DFT results

Experiment gives VO (Fm-3m) a volume of 8.57 Å³/atom (diffraction). VO (space group P3m1) was studied in r²SCAN+U, where its volume equals 10.2 Å³/atom.
Within r²SCAN+U, Co3O(HPO4)(PO4)(OH) (space group P1) is found to have a volume of 10.0 Å³/atom.
Er3Ni2Al2Si2 (space group Amm2) was studied in r2SCAN meta-GGA, where its volume equals 17.6 Å³/atom.
U<sub>3</sub>Ir<sub>3</sub>Zn<sub>3</sub>H<sub>2</sub> (space group P-62m) was studied in r2SCAN meta-GGA, where its volume equals 16.3 Å³/atom.